Computed values

With PBE, we obtain for ordered Sn<sub>0.5</sub>Ge<sub>0.25</sub>Si<sub>0.25</sub>O<sub>2</sub> (space group No. 35) (remark: doubtful: it includes the strain energy of another functional's geometry) an energy of formation of -1.78 eV per atom.

Calculations on a neutral In antisite on the Al site (InAl) (site 1 of 2) in ordered In<sub>0.25</sub>Al<sub>0.75</sub>P (space group No. 121) (relative to the pure elements, supercell of 32 atoms) with PBEsol yield a defect formation energy of 0.81 eV.

Calculations on the (110) surface of Hf2PtCu (space group P4/mmm) (7.0 Å film) with PBE yield a mean distance to the nearest neighbour of 2.786 Å, a distance between the film's outermost nuclei of 4.693 Å and a shortest distance between two atoms of 2.715 Å.

Calculations on Bi substituting for S in TiPtS2Se2 (space group P-3m1) (1 in 8) with rev-vdW-DF2 yield a density of states within about 0.4 eV of the Fermi level of 0.374 states/eV per atom.

With HSE06@PBE, we obtain for the (010) surface of MgCdHgTe3 (space group Imm2) (4.6 Å film) a calculated band gap of 2.38 eV.

Calculations on W3Ni (space group Pm-3m) with PET-OMat-S (machine-learned potential) yield an energy of formation of 0.18 eV per atom.

With PBE, we obtain for half-Heusler PtSbSc (space group No. 216) a calculated band gap of 0.69 eV.

Calculations on an atomically thin sheet of MgO<sub>2</sub>Pb (space group No. 99) (4-layer slab) with HSE06@PBE (remark: doubtful) yield an ionization potential of 5.10 eV.

Calculations on the (11-20) NiAs-type CrTe surface (space group No. 194) (thickness t = 10.1 Å) with r²SCAN yield a net moment of 1.96 μB per atom.

With PBE, we obtain for the (100) ordered GaP<sub>0.6</sub>As<sub>0.4</sub> surface (space group No. 119) (thickness t = 5.9 Å) an electron affinity of 4.81 eV.

Calculations on ordered In<sub>0.25</sub>Ga<sub>0.25</sub>Al<sub>0.5</sub>Sb (space group No. 115) with PBE+rVV10L (remark: doubtful: it includes the strain energy of another functional's geometry) yield an energy of formation of -0.10 eV per atom.

With PBE, we obtain for O<sub>2</sub>V(R) a volume of 9.9 Å³ per atom. When it is measured, the volume is 9.77 Å³/atom (diffraction).

With WC, we obtain for the (100) Ag<sub>2</sub>NiSn surface (space group No. 129) (thickness t = 6.3 Å) a density of states within about 0.2 eV of the Fermi level of 0.634 states/eV per atom.

With PBE, we obtain for the neutral H interstitial (H<sub>i</sub>) in C<sub>3</sub>GeSi<sub>3</sub>Sn (space group No. 160) (supercell of 32 atoms) a density of states within about 0.4 eV of the Fermi level of 0.112 states/eV per atom.

Calculations on N<sub>3</sub>Ti<sub>2</sub>Zr (space group No. 71) with PBE (remark: without LO-TO splitting) yield a top optical phonon of 558 cm⁻¹.

With PET-MAD-S 1.6 (machine-learned potential), we obtain for AlTh<sub>2</sub> (space group No. 140) an elastic constant C44 of 27.73 GPa, a Poisson's ratio (Hill average) of 0.310, a longitudinal speed of sound in a polycrystal of 3.041 km/s, a transverse speed of sound in a polycrystal of 1.595 km/s and an elastic Debye temperature of 174.3 K.

Calculations on ordered Sn<sub>0.5</sub>Ge<sub>0.5</sub>O<sub>2</sub> (space group No. 65) with SevenNet-0 (machine-learned potential) yield a volume of 11.1 Å³ per atom.

With LDA, we obtain for a (001)-cut slab of NiSi (film thickness ~11 Å) a density of states within about 0.2 eV of the Fermi level of 0.405 states/eV per atom.

Calculations on GeSiS4 (space group I-4) with MACE-MPA-0 (machine-learned potential) yield an energy of formation of -0.48 eV per atom.

Calculations on the (10-10) HfN<sub>3</sub>Zr<sub>2</sub> surface (space group No. 164) (thickness t = 11.2 Å) with vdW-DF2 (remark: doubtful: it includes the strain energy of another functional's geometry) yield a surface energy of 2.17 J/m².

Calculations on the (001) surface of Ti4VN5 (space group Immm) (14.8 Å film) with PBEsol yield a work function of 3.24 eV.

With PBEsol, we obtain for the (11-20) ordered Zn<sub>0.5</sub>Cd<sub>0.5</sub>Se surface (space group No. 160) (thickness t = 4.1 Å) a calculated band gap of 2.10 eV. Experiment gives bulk Zn0.5Cd0.5Se (alloy, F-43m) a band gap of 2.1 eV (experimental value quoted from Adachi's 2009 compilation).

Calculations on ordered Hf<sub>0.8</sub>Zr<sub>0.2</sub>Se<sub>2</sub> (space group No. 12) with r2SCAN+D3(BJ) yield a mean spacing of the layers of 6.193 Å.

With r2SCAN+rVV10, we obtain for substitutional Se on the P site (SeP) (site 5 of 6) in a sheet of ordered Ge<sub>0.5</sub>Si<sub>0.5</sub>P (16.7% Se substitution) a calculated widest gap near the Fermi level of 1.293 eV and a calculated gap between filled and empty levels of 0.000 eV.

With PBE, we obtain for the (010) surface of PtNiGe2 (space group Pmc21) (11.9 Å film) a work function of 4.57 eV.

With LDA, we obtain for the (001) rock-salt BrRb surface (thickness t = 6.8 Å) an electron affinity of 1.07 eV.

With r²SCAN, we obtain for the (311) B<sub>6</sub>Th surface (space group No. 221) (thickness t = 4.9 Å) a density of states within about 0.2 eV of the Fermi level of 0.243 states/eV per atom.

Calculations on a sheet of alpha-MoO3 (space group Pnma) (1 layer) with LDA yield an ionization potential of 8.56 eV. In the lab, MoO3 (Pnma) shows an ionisation energy of 9.5 eV.

With HSE06, we obtain for a neutral As vacancy (next to 3 Ga and 1 In) in In3Ga2PAs4 (space group Cm) (30-atom cell) (remark: doubtful) a net spin moment of the cell of 0.497 μB and a largest spin moment on one atom of 0.078 μB.

With PBE, we obtain for InPbI3 (space group Cmcm) a density of 5.430 g/cm³, a mean distance to the nearest neighbour of 3.301 Å, a lattice constant a of 4.682 Å, a lattice constant b of 15.38 Å, a lattice constant c of 11.94 Å and a mean distance from In to its 8 nearest neighbours of 3.712 Å.

Calculations on the (010) MoN<sub>2</sub>Ti<sub>3</sub> surface (space group No. 44) (thickness t = 6.2 Å) with r²SCAN yield a mean distance to the nearest neighbour of 2.014 Å, a distance between the film's outermost nuclei of 4.407 Å and a shortest distance between two atoms of 1.945 Å.

Calculations on a neutral missing Sc atom (VSc) in GaO<sub>3</sub>Sc (space group No. 161) (relative to the pure elements, supercell of 40 atoms) with PBEsol yield a defect formation energy of 13.62 eV.